Calculated properties

compound, symmetry, case, measured, method, remark, result
CdTe, P6422, -, CdTe (F-43m): volume = 34.01 Å³/atom (diffraction), optB88-vdW, doubtful: the cell's symmetry or starting geometry may have kept it from a lower structure, volume 33 Å³/atom
ZrSSe, -, freestanding sheet, -, r2SCAN, -, mean distance to the nearest neighbour 2.603 Å; height between the outermost atoms 3.179 Å; lattice constant a 3.754 Å; lattice constant b 6.490 Å; mean distance from the Zr site to its 6 nearest neighbours 2.634 Å